Computed values

Crystal	Space group	Case	Method	Remark	Result	experimental value
Ag3AlO3	R32	-	r2SCAN	-	atomic volume 14.9 Å3/atom	-
Mn2Te3	R-3c	+0.8% biaxial strain in the (0001) plane	PBEsol	doubtful	c-axis lattice parameter 17.12 Å; largest Te–ligand distance in the first coordination shell 2.652 Å	-
thortveitite (Sc2Si2O7)	-	biaxially strained by -2% in the (001) plane	rigid-ion Morse (force field)	-	atomic volume 11.4 Å3/atom	unstrained Sc2Si2O7 (C2/m): volume 11.47 Å³/atom (diffraction)
Mg2SnSiN4	C2	pressure: 12 GPa	PBE	-	atomic volume 11.6 Å3/atom	-
WS2	P6_3/mmc	uniaxially strained by +1.5% along [1-100]	PBE+D3(BJ)	-	static dielectric constant 11.7	-
KGd2CuS4	Cmcm	-	PBE+U	-	magnetization M 0.00 Bohr magnetons per atom	-
LiMgAgSn	F-43m	-	WC	-	D(E) averaged from about 0.2 eV below to about 0.2 eV above EF 0.191 states/eV per atom; mean carrier speed at the Fermi energy 8.954 10⁵ m/s	-
GaB2P3	Cmc2_1	biaxially strained by -1.2% in the (100) plane	PBE	doubtful: the gap is so narrow that the bands may be inverted	hole effective mass (harmonic mean over directions) 0.326 mₑ	-
MnFePtNi	Pmm2	(010)-plane biaxial strain: +3%, cell clamped out of plane	PBE	doubtful	D(E) averaged from about 0.4 eV below to about 0.4 eV above EF 0.919 states/eV per atom; largest local spin magnetic moment μ_spin 3.650 μ_B; strain energy Es 22.05 meV/atom; ⟨σ∥⟩ (tension positive) 8.478 GPa	-
HfZrSe4	P-3m1	-	PBE+D3(BJ)	-	cell length a 3.727 Å; c-axis lattice parameter 12.10 Å; density 6.680 g/cm3; average nearest-neighbor distance 2.676 Å; shortest Se nearest-neighbour distance 2.672 Å; largest Se–ligand distance in the first coordination shell 2.681 Å	-
Sn6C5Ge	P3m1	-	SevenNet-0 (machine-learned potential)	-	lowest zone-center optical phonon frequency (negative if imaginary) 36.90 1/cm	-
WMoSe4	P-6m2	(0001)-plane biaxial strain: +2.4%, cell clamped out of plane	PBE+D3(BJ)	-	strain energy Es 15.31 meV/atom; ⟨σ∥⟩ (tension positive) 5.041 GPa	-
CuCdGaO3	P3m1	pressure: 4 GPa	r2SCAN	-	(V − V0)/V0 -2.623 %	-
Fe4Co3Pt	Cmmm	-	PET-OMat-S (machine-learned potential)	-	lowest zone-center optical phonon frequency (negative if imaginary) 78.14 1/cm	-
Sr3Ca3Au2Hg2	Amm2	-	PBEsol	-	cell length a 4.306 Å; unit-cell parameter b 11.79 Å; c-axis lattice parameter 11.95 Å; density 6.453 g/cm3; average nearest-neighbor distance 3.163 Å; shortest Sr nearest-neighbour distance 3.216 Å	-
InGaP2	P3m1	-	MACE-MPA-0+D3(BJ) (machine-learned potential)	without LO-TO splitting	highest Γ-point phonon frequency 365 1/cm	InGaP2 (alloy, F-43m): highest zone-centre phonon 372 cm⁻¹ (infrared transmission)
B2 NiSi	Pm-3m	-	MACE-MPA-0 (machine-learned potential)	-	heat of formation -0.28 eV atom⁻¹	NiSi (Pnma): formation enthalpy -86.1 kJ/mol (298 K)
HfMoN2	P-6m2	-	PET-OMat-S (machine-learned potential)	without LO-TO splitting	highest Γ-point phonon frequency 592 1/cm	-
fluorite ThO2	-	biaxially strained by +2% in the (001) plane	r2SCANh+SOC	-	calculated energy gap 5.67 eV	unstrained ThO2 (Fm-3m): band gap 5.75 eV
Pb2Sn2N3F3	Pmmm	-	r2SCAN	-	heat of formation -0.69 eV atom⁻¹	-
In2GaPAs2	Cm	(001)-plane biaxial strain: +2%, cell clamped out of plane	r2SCAN+D4	-	strain energy Es 9.488 meV/atom; ⟨σ∥⟩ (tension positive) 2.877 GPa	-
Mg2HfSiO6	R3	-	HSE06@PBE	-	calculated lowest direct band-gap energy E_dir 6.695 eV	-
Ni8GeSi7	Pm	-	r2SCAN	-	shortest Ni nearest-neighbour distance 2.261 Å; largest Ni–ligand distance in the first coordination shell 2.762 Å	-
h-ScN	P6_3/mmc	-	PBEsol	-	bulk modulus K 170 GPa	ScN (Fm-3m): bulk modulus 221 GPa (powder, synchrotron XRD in a diamond anvil cell to 53.9 GPa)
SnGe4S2Se3	R3m	-	r2SCAN+rVV10	doubtful	hole effective mass (harmonic mean over directions) 0.177 mₑ	-
Co2P	Fm-3m	biaxially strained by +2.25% in the (001) plane	PBEsol	without LO-TO splitting	highest Γ-point phonon frequency 393 1/cm	-
WTiN	Pmn2_1	-	PBE	doubtful: it includes the strain energy of another functional's geometry	heat of formation -0.82 eV atom⁻¹	-
Sn2Si5C2Ge5	R3m	-	PET-MAD-S 1.6 (machine-learned potential)	-	elastic stiffness c44 45.28 GPa; Poisson's ratio from the Hill-averaged bulk and shear moduli 0.260; estimated Vickers hardness (empirical correlation) 7.205 GPa; aggregate compressional wave velocity VP 5.670 km/s; transverse sound velocity vt of the polycrystalline aggregate 3.228 km/s; θD from elastic constants 394.8 K	-
MoB2	P6_3/mmc	-	MACE-MPA-0 (machine-learned potential)	-	atomic volume 9.3 Å3/atom	MoB2 (P6/mmm): volume 8.27 Å³/atom (diffraction)
KLaHfTiO6	F-43m	at 9 GPa	PBEsol	doubtful	hole effective mass (harmonic mean over directions) 1.239 mₑ	-
Li2TaAsO6	P4/m	-	PET-OMat-S (machine-learned potential)	-	atomic volume 10.5 Å3/atom	-
RbKCd2F6	Fm-3m	-	vdW-DF2	-	lowest zone-center optical phonon frequency (negative if imaginary) -96.12 1/cm	-